Simulation summary

UAuSb₂ (space group P4/nmm), +1% biaxial strain in the (001) plane by r²SCAN+SOC → magnetic moment 0.02 μB per atom; vs measured: unstrained UAuSb2 (P4/nmm): saturation moment per atom 0.2 μB (1.9 K, spontaneous magnetization)
MnPdNi₄ (space group F4̄3m), spins parallel by DFT-LDA → magnetic moment 0.83 μB per atom
MnCr₂GeSe₆ (space group R3) by r2SCAN meta-GGA → magnetic moment 0.96 μB per atom
MnTiF₆ (manganese fluorotitanate) (space group Fm3̄m) by RS-DDH → magnetic moment 0.62 μB per atom
MnFeCo₂Pb₂ (space group Pmc2₁), on the lattice of MnFeCo2Ge2 by DFT (PBEsol) → magnetic moment 0.94 μB per atom
FeCo₃ (space group Pm3̄m) by v2-sregTM → magnetic moment 1.89 μB per atom
NbWCo₉Cu (space group R3m) by DFT-LDA → magnetic moment 0.67 μB per atom
Ag₂Sb₂MnSe₆ (space group C2), C2 order with 67% unlike pairs by HSE06 hybrid DFT → magnetic moment 0.42 μB per atom
AcRuCoO6 (space group P312) by r2SCAN meta-GGA → magnetic moment 0.22 μB per atom
CePt (space group Cmcm) by DFT-LDA → magnetic moment 0.18 μB per atom
RhSeSO₈ (space group Cm) by SCAN+rVV10 → magnetic moment 0.09 μB per atom
Rb₂HgRuF₆ (space group Fm3̄m) by DFT (PBEsol) → magnetic moment 0.20 μB per atom
CoPt₅ (space group C2/m), at 16 GPa by HSE06 hybrid DFT → magnetic moment 0.59 μB per atom
Sc3Mn2Ag (space group P4/mmm) by vdW-DF2 → magnetic moment 0.50 μB per atom
La₂FeTe (space group R3̄m) by PBEsol+SOC → magnetic moment 0.32 μB per atom
LiFeBr₂I₂ (space group C2), -1.5% biaxial strain in the (001) plane by HSE06 hybrid DFT → magnetic moment 0.00 μB per atom
RbFeAlF6 (space group Imma) by r2SCAN meta-GGA → magnetic moment 0.00 μB per atom
NbCr₂Se₅S (space group Cm), +1% uniaxial strain along [010], other dimensions held by HSE06 hybrid DFT → magnetic moment 0.61 μB per atom
TlNiF₃ (space group Pm3̄m), on the lattice of TlPdF3 by DFT (PBEsol) → magnetic moment 0.40 μB per atom; vs measured: unstrained TlNiF3 (6H, P63/mmc): saturation moment per atom 0.084 μB (77 K)
VMnIr2 (space group P4/mmm) by DFT (PBEsol) (remark: doubtful) → magnetic moment 0.39 μB per atom
FeCoGa (space group P3m1), on the lattice of FeCoAl by TASK → magnetic moment 1.21 μB per atom
MnCo₃Pt₂Ni₂ (space group P4̄m2), at 8 GPa by MS-B86bl → magnetic moment 1.40 μB per atom
Fe₂Pt₇ (space group P3̄1m), +0.5% uniaxial strain along [0001] by MS2 → magnetic moment 0.97 μB per atom
H₄CoO₂Br₂ (space group C2/m) by HLE16 → magnetic moment 0.33 μB per atom
HfFeBC (space group P4/nmm) by r²SCAN+SOC (remark: not the ground state) → magnetic moment 0.33 μB per atom
Fe₅Pt₄Ni (space group Pmmm), +1.2% biaxial strain in the (001) plane by HSE06 hybrid DFT → magnetic moment 1.86 μB per atom
MoReS₃Se (space group P3m1), at 4 GPa by rev-vdW-DF2 → magnetic moment 0.04 μB per atom
Mn₂B₃ (space group Cmcm), spins ferromagnetic by HSE06 hybrid DFT → magnetic moment 1.02 μB per atom
NpCuPO (space group P4/nmm) by BLYP → magnetic moment 0.76 μB per atom
BaMn₂PSb (space group I4mm), spins ferromagnetic by MVS → magnetic moment 1.32 μB per atom
Cs₃OsO₄ (space group I4/mmm) by r2SCAN meta-GGA → magnetic moment 0.12 μB per atom
Sr2CuP2O8 (space group C2/m) by DFT (PBEsol) (remark: doubtful: two programs disagree under PBEsol) → magnetic moment 0.08 μB per atom